How well do first-principles methods describe CeMg3 (Fm-3m)?

Formation energy
- lab: -71.8 kJ/mol, or -0.186 eV/atom (formation enthalpy)
- lab: -17 kcal/mol, or -0.184 eV/atom (formation enthalpy, 298 K)
- calculated, DFT (r2SCAN): -0.096 eV/atom

Band gap
- lab: 0 eV (a metal, no gap)
- calculated, DFT (r2SCAN): 0.00 eV

Volume
- lab: 25.78 Å³/atom (diffraction)
- calculated, DFT (r2SCAN): 25.61 Å³/atom